isotropic Eliashberg theory in PBEsol run on L12 NbRu3 finished: superconducting critical temperature Tc from the isotropic Eliashberg equations = 6.6 K [measured: superconducting temperature = 16 K (cubic, synthesised at 10 GPa, 1350 C)]
r2SCAN+rVV10 run on Zr2N2ICl (C2/m) finished: formation energy = -1.94 eV/atom
r²SCAN run on ZrNiP (P63/mmc) finished: total solar absorptance of a smooth, flat surface = 52 %, quasi-static Q_LSPR (−ε1/ε2) at 633 nm = 0.00, optical reflectance for 633 nm light = 44 %, reflectance difference between polarizations at 633 nm = 6 points, ratio of the two largest principal plasma energies (smaller/larger) = 0.84, luminous transmittance in daylight (10 nm film) = 31 %
DD-r2SCANH with spin-orbit coupling run on TlLaSe2 (P63/mmc) finished: DD-r2SCANH minimum direct gap minus fundamental gap = 0.61 eV
r2SCAN+rVV10 run on ZnAu2Cl4 (I-4) finished: magnetization M = 0.00 μB/atom
r2SCAN+rVV10 run on Ba2ScPaO6 (Fm-3m) finished: magnetization M = 0.00 μB/atom
r²SCAN run on Rb2ZrO3 (Cmcm) finished: D_calc = 4.39 g/cm^3, formation energy with respect to competing phases = -48 meV atom⁻¹, cohesive energy per atom = 5.28 eV/atom
r²SCAN run on Pt3Sb2 (Ibam) finished: D_calc = 14.25 g/cm^3, formation energy with respect to competing phases = 8 meV atom⁻¹, cohesive energy per atom = 4.81 eV/atom, electronic DOS g(EF) = 0.25 per eV per atom
r²SCAN run on TmHgPb (P-62m) finished: formation energy = -0.28 eV/atom
r2SCAN+rVV10 run on SeO2 (P21) finished: D_calc = 4.15 g/cm^3, cohesive energy per atom = 3.50 eV/atom [measured: SeO2 (downeyite, P42/mbc): density = 4.161 g/cm³ (X-ray)]
r²SCAN run on orthorhombic KNbO3 finished: formation energy = -2.78 eV/atom [measured: formation enthalpy = -1336 kJ/mol, or -2.769 eV/atom (orthorhombic perovskite, powder, 298 K, oxide melt solution calorimetry with thermochemical cycle)]
r²SCAN run on Li3Pb4 (P4/mmm) finished: ratio of the two largest principal plasma energies (smaller/larger) = 1
r2SCAN, of the electrons alone, at long wavelengths run on BiCdO2I (Cmcm) finished: birefringence Δn = 0.154, n = 2.434
HSE run on FrBaP (P4/nmm) finished: theoretical min. direct gap = 1.41 eV
r²SCAN run on BaPdSb (P-6m2) finished: V/N = 30.2 Å^3/atom
r2SCAN+rVV10 run on MgBe2Cl6 (C2) finished: V/N = 22.6 Å^3/atom
r²SCAN run on Li2YCu2Si2 (P63mc) finished: D_calc = 4.36 g/cm^3, formation energy with respect to competing phases = 30 meV atom⁻¹, cohesive energy per atom = 3.94 eV/atom, electronic DOS g(EF) = 0.27 per eV per atom
optB86b-vdW run on ordered BiIn0.5Al0.5Se3 (Pm) finished: D_calc = 6.52 g/cm^3, formation energy with respect to competing phases = 39 meV atom⁻¹
r2SCAN+rVV10 run on α-Ta5Si3 (I4/mcm) finished: V/N = 15.7 Å^3/atom [measured: volume = 15.44 Å³/atom (diffraction)]
HSE run on Ba2HfS4 (I4/mmm) finished: theoretical energy band gap = 1.63 eV
r2SCAN+rVV10 run on Hg3Ga2Te5Br2 (P1) finished: D_calc = 6.44 g/cm^3, formation energy with respect to competing phases = 34 meV atom⁻¹, cohesive energy per atom = 2.36 eV/atom
r²SCAN run on TiPN3 (Amm2) finished: formation energy = -0.97 eV/atom
r²SCAN run on ordered KNa1.5Li0.5Sb (P-4m2) finished: D_calc = 3.01 g/cm^3, formation energy with respect to competing phases = 27 meV atom⁻¹, cohesive energy per atom = 2.04 eV/atom
r²SCAN run on Rb2TlCl3 (P-3m1) finished: optical permittivity ε_opt = 3.29